Computed values

r2SCAN+rVV10 gives TlRuBrF5 (space group P2_1/m) a volume per atom of 17.0 Å3/atom.
r2SCAN+U+rVV10 gives CrV2F6 (space group P2_1/c) a volume per atom of 12.4 Å3/atom.
DFT-r2SCAN gives EuGdAs (space group I4/mmm) a volume per atom of 27.7 Å3/atom.
r2SCAN+rVV10 predicts that Fr2PdBr2Cl2 (space group Cmce) has a volume per atom of 34.8 Å3/atom.
DFT-r2SCAN predicts that europium oxyfluoride (space group P4/nmm) has a volume per atom of 14.2 Å3/atom.
DFT-r2SCAN predicts that CsLi5S3 (space group P4/nmm) has a volume per atom of 19.0 Å3/atom.
DFT-r2SCAN predicts that Ra2TiTcO6 (space group Amm2) has a volume per atom of 13.6 Å3/atom.
DFT-r2SCAN gives Mn(CN)2 (space group P4_2nm) a volume per atom of 22.5 Å3/atom.
r2SCAN+rVV10 gives Cs2PaF7 (space group Cmme) a volume per atom of 22.6 Å3/atom. In experiments on Cs2PaF7 (C2/c), the volume is 18.07 Å³/atom (100 K, diffraction).
r2SCAN+U gives Ni4TeO8 (space group P-1) a volume per atom of 11.2 Å3/atom.
r2SCAN+U predicts that vanadium dioxide (space group P4/nmm) has a volume per atom of 10.6 Å3/atom. In experiments on VO2 (P21/c), the volume is 9.79 Å³/atom (diffraction).
DFT-r2SCAN predicts that titanium(III) oxyfluoride (space group I4_1md) has a volume per atom of 12.6 Å3/atom.
DFT-r2SCAN gives LiCo6P4 (space group P-6m2) a volume per atom of 11.0 Å3/atom.
DFT-r2SCAN gives MnVO4 (space group P-42_1m) a volume per atom of 9.5 Å3/atom.
DFT-r2SCAN gives LaCuSn2 (space group Cmcm) a volume per atom of 24.5 Å3/atom.
DFT-r2SCAN predicts that LiNbMoO6 (space group P-4) has a volume per atom of 11.3 Å3/atom.
HSEsol predicts that NaZnP (space group P2_13) has a volume per atom of 20.6 Å3/atom.
DFT-r2SCAN predicts that lithium beryllium phosphate (space group Pna2_1) has a volume per atom of 9.7 Å3/atom.
DFT-r2SCAN predicts that HfTi2Cr3Ge3 (space group Amm2) has a volume per atom of 15.6 Å3/atom.
DFT-r2SCAN gives MgNi2B2 (space group I4/mmm) a volume per atom of 9.8 Å3/atom.
r2SCAN+rVV10 predicts that LiInSi2Se6 (space group Cc) has a volume per atom of 26.3 Å3/atom.
DFT-r2SCAN predicts that YIr3B2 (space group P6/mmm) has a volume per atom of 13.4 Å3/atom. In experiments on YIr3B2 (C2/m), the volume is 13.18 Å³/atom (diffraction).
DFT-PBE predicts that MgSO4 (space group Pc) has a volume per atom of 17.7 Å3/atom. Measurements on MgSO4 (Pnma) find a volume of 11.30 Å³/atom (4 K, diffraction).
r2SCAN+rVV10 predicts that Mg10O10S (space group P2) has a volume per atom of 10.1 Å3/atom.
DFT-r2SCAN predicts that CeReB2 (space group Pnma) has a volume per atom of 13.0 Å3/atom.
DFT-r2SCAN gives Li2NiP (space group P6_3/mmc) a volume per atom of 12.7 Å3/atom.
DFT-PBE predicts that Li5Ta4Ir9Al2 (space group R3m) has a volume per atom of 14.3 Å3/atom.
DFT-HSE06 predicts that Lu2WO6 (space group C2/c) has a volume per atom of 12.4 Å3/atom. Experimentally, Lu2WO6 (P2/c) has a volume of 11.96 Å³/atom (300 K, diffraction).
DFT-r2SCAN predicts that V2FeBe3 (space group P6_3/mmc) (treated as non-magnetic) has a volume per atom of 10.0 Å3/atom.
r2SCAN+rVV10 gives Co2O3 (space group R-3c) a volume per atom of 8.3 Å3/atom.
DFT-HSE06 predicts that Mg4Mn2TiO8 (space group I4/mmm) has a volume per atom of 10.5 Å3/atom.
DFT-r2SCAN gives ZrMnRh2 (space group Fm-3m) a volume per atom of 15.9 Å3/atom.